At the AFQMC on cohesion (against r²SCAN+rVV10) level, Be1 Li1 N1 in P2₁/c shows an auxiliary-field quantum Monte Carlo correction to the cohesive energy of -0.13 eV per atom.
According to r2SCAN, Rh2 Ta1 Zn1 in I4/mmm has a formation enthalpy of -0.65 eV per atom.
According to PBE, Cd1 Cs1 Te3 Y1 in R3m (compare: structure) has an electronic band gap at the PBE level of 1.34 eV.
According to r²SCAN+rVV10, As2 Cs2 Pt1 in Cmcm has a net spin moment of 0.00 μB per atom.
According to HSE06, Cu1 S1 Tl1 in P4/nmm has a calculated smallest valence-to-conduction band separation at the same k-point of 1.39 eV.
At the r2SCAN level, Cs3 Ni4 O8 Rb1 in Cm shows a volume per atom of 18.4 A^3/atom.
At the PBE level, Ca3 Ge1 Lu1 Si5 in Amm2 shows a net spin moment of 0.00 μB per atom.
Experiment gives TeO2 (P41212) a volume of 14.66 Å³/atom (diffraction). At the r²SCAN+U+rVV10 level, α-TeO₂ shows a volume per atom of 14.6 A^3/atom.
At the r2SCAN level, Cu3 Mn4 O12 Zr1 in Im-3 shows a density ρ of 6.08 g/cc, a formation energy ΔEcp relative to the most competing phases of 59 meV/atom, an energy of cohesion of 5.09 eV per atom and an electronic density of states at the Fermi level N(EF) of 0.21 per eV per atom.
At the r²SCAN+U+rVV10 level, brownmillerite-type Ca₂MnFeO₅ shows a volume per atom of 12.2 A^3/atom.
According to r2SCAN, As1 Mn1 Ni2 in Fm-3m has a maximum local moment m_max of 3.76 Bohr magnetons, a magnetization of 1.05 T, a magnitude of the spin polarization at the Fermi level of 19 % and an E(lowest non-FM order) − E(FM) of 62 meV per magnetic atom.
According to r2SCAN, C5 Sc2 V1 W2 in P-6m2 has a density ρ of 8.80 g/cc, an energy of cohesion of 7.13 eV per atom and an electronic density of states at the Fermi level N(EF) of 0.21 per eV per atom.